Calculated properties

r²SCAN run on LaOH (space group P4/nmm), As substituting for O, 1 in 8 finished: maximum local spin moment = 0.312 μB
PBEsol run on Co8As3P (space group Pm) finished: maximum local spin moment = 0.355 μB, excess enthalpy over a mechanical mixture of Pnma Co2P and Pnma Co2As = 5.480 meV/atom
PBEsol run on tetragonal ordered Cs0.5Rb0.5Cl (space group #123), S on the Cl site, 1 of 16 replaced (remark: doubtful) finished: maximum local spin moment = 0.488 μB
r²SCAN+D3(BJ) run on vacancy-ordered double perovskite Cl6Cs2Sn, neutral Cs vacancy, 36-atom simulation cell finished: maximum local spin moment = 0.038 μB
PBE run on (110) tetragonal Cs2NiO2 surface (space group #139), thickness t = 12.3 Å finished: maximum local spin moment = 1.131 μB
PBE run on MnZnOS (space group P3m1), (11-20) surface, 5.5 Å film finished: maximum local spin moment = 4.280 μB
PBEsol run on orthorhombic B2K3NbO12Ta2 (space group #38), neutral O vacancy (site 4 of 7), 40-atom simulation cell (remark: doubtful) finished: maximum local spin moment = 0.496 μB
PBE+U run on (001) rutile CoF2 surface, thickness t = 4.8 Å finished: maximum local spin moment = 2.773 μB
PBEsol+U run on Li4Co3OF8 (space group Cm) finished: maximum local spin moment = 2.720 μB
LDA run on trigonal CaF6Sr2 (space group #164), neutral H interstitial, 36-atom simulation cell (remark: doubtful) finished: maximum local spin moment = 0.695 μB
LDA run on rhombohedral MnO3Ti (space group #161) finished: maximum local spin moment = 4.431 μB [measured: ordered moment 3.9 μB (for Mn, at 2 K, by neutron diffraction)]
PBEsol run on CrF3 (space group R-3c), (10-10) surface, 4.3 Å film finished: maximum local spin moment = 2.355 μB
r²SCAN run on Sn2FeTaO6 (space group Fm-3m) (remark: not the ground state) finished: maximum local spin moment = 4.144 μB
PW91 run on NiSnBr6 (space group R3), sheet, 1 layer finished: maximum local spin moment = 1.395 μB
PBE+U run on MnCoF4, (100) film, about 10 Å thick ({110} on the underlying tetragonal axes), with Br for the outermost F finished: maximum local spin moment = 4.590 μB
HSE06 run on hausmannite (Mn3O4) finished: maximum local spin moment = 4.418 μB [measured: ordered moment 4.65 μB (for Mn, the largest, on the Mn²⁺ site, at 4.2 K, by neutron diffraction)]